Compound & Symmetry & Case & Theory & Result & experiment \\
\hline
rhombohedral chromium(III) chloride & - & - & LDA (VWN)+U & largest spin moment on one atom 2.913 μB & ordered moment 2.86 μB (for Cr, at 5.5 K, by neutron diffraction, on a single crystal) \\
zincblende gallium nitride & F-43m & neutral $\mathrm{V_{N}}$ defect, periodic cell with 32 atoms & DFT (PBEsol) & computed widest gap near the Fermi level 2.347 eV; computed gap between filled and empty levels 0.000 eV & undoped GaN (zincblende, F-43m): band gap 3.27 eV (direct) \\
Hf5ZrN8 & R-3m & - & PET-OMat-S (machine-learned potential) & shear modulus (Hill average) 78.74 GPa; Young's modulus (Hill average) 209.6 GPa; highest zone-centre vibration of the computed cell 786.0 cm⁻¹; energy of mixing from Hf3N4 and Zr3N4 in the Fd-3m structure 4.985 meV/atom; Poisson's ratio (Hill average) 0.331; longitudinal speed of sound in a polycrystal 5.664 km/s & - \\
Cd2TeSe & P-4m2 & - & vdW-DF-cx & volume 31.1 Å³ per atom & - \\